Q: What does MACE-MPA-0 (machine-learned potential) give for Pb<sub>3</sub>CdZr<sub>5</sub> (space group P6<sub>3</sub>/mcm, hexagonal) ((0001) biaxial strain, ε = +0.5%)?
A: The strain energy per atom is 0.859 meV/atom and the mean in-plane normal stress in the tension-positive convention is 1.173 GPa.

Task: estimate the GGA-PBEsol result for A15 niobium-germanium (space group Pm-3n, cubic).
Answer: volume per atom 17 Å3/atom
As measured, Nb3Ge (Pm-3n) has a volume of 17.25 Å³/atom (diffraction).

Q: What does GGA-PBEsol give for ReNaF<sub>6</sub> (space group Fm-3m, cubic) (remark: without LO-TO splitting)?
A: The top zone-centre optical mode is 688 cm⁻¹.

Task: estimate the rMS-RPBEl result for RhIrMn<sub>3</sub>Te<sub>8</sub> (space group Cm, monoclinic) (under 4 GPa pressure).
Answer: mean density of states in a window of roughly ±0.4 eV centred on E<sub>F</sub> 0.579 states/eV per atom, spin polarization ratio near the Fermi energy -1.55 % and max. atomic spin moment m<sub>s</sub> 3.469 Bohr magnetons

Q: What does PET-MAD-S 1.6 (machine-learned potential) give for TaIr3Al2 (space group P4/mmm)?
A: The frequency of the lowest Γ-point optical mode (negative values denote imaginary frequencies) is 80.45 cm⁻¹.

Task: estimate the r²SCAN result for L12 Mn<sub>3</sub>Ge ((111) biaxial strain, ε = -0.8%).
Answer: lattice constant a 3.768 Å, ρ 7.368 g/cm^3, mean nearest-neighbor separation 2.655 Å, minimum first-shell coordination distance d<sub>min</sub> of Ge 2.655 Å, maximum first-shell Ge–neighbour separation r<sub>max</sub> 2.675 Å and strain component in the direction normal to (111) 0.303 %
Experimentally, unstrained Mn3Ge (Pm-3m) has a = 3.802 Å (powder, X-ray Rietveld refinement).

Task: estimate the LDA result for BiZr<sub>2</sub>N (space group P6<sub>3</sub>/mmc, hexagonal).
Answer: mean density of states in a window of roughly ±0.2 eV centred on E<sub>F</sub> 0.466 states/eV per atom

Task: estimate the r²SCAN result for molybdenum disilicide (space group Pnma, orthorhombic).
Answer: formation energy -0.5 eV atom⁻¹
Measurements on MoSi2 (I4/mmm) find a formation enthalpy of -130 kJ/mol.

Task: estimate the HSE result for Ca8Co (space group Fm-3m) (-0.75% uniaxial strain along [110]).
Answer: strain energy per atom 0.211 meV/atom and σ<sub>uniaxial</sub> (tensile > 0) -0.242 GPa

Task: estimate the B3LYP result for magnesium orthogermanate (space group I-42d, tetragonal).
Answer: computed electronic band gap 5.5 eV
Measurements on Mg2GeO4 (spinel, Fd-3m) find an optical gap of 5.1 eV (film, spectroscopic ellipsometry).

Q: What does HSE give for Zn<sub>4</sub>CdSe<sub>5</sub> (space group I-4m2, tetragonal) (with the lattice vectors of PbZn<sub>4</sub>Se<sub>5</sub>)?
A: The computed E<sub>g</sub> (direct) is 1.782 eV.
In experiments on Cd0.2Zn0.8Se (alloy, zincblende, F-43m), the band gap is 2.37 eV (film, 300 K, spectroscopic ellipsometry).

Q: What does PBE0 give for hexagonal gadolinia (space group P-3m1, trigonal)?
A: The max. atomic spin moment m<sub>s</sub> is 6.844 Bohr magnetons.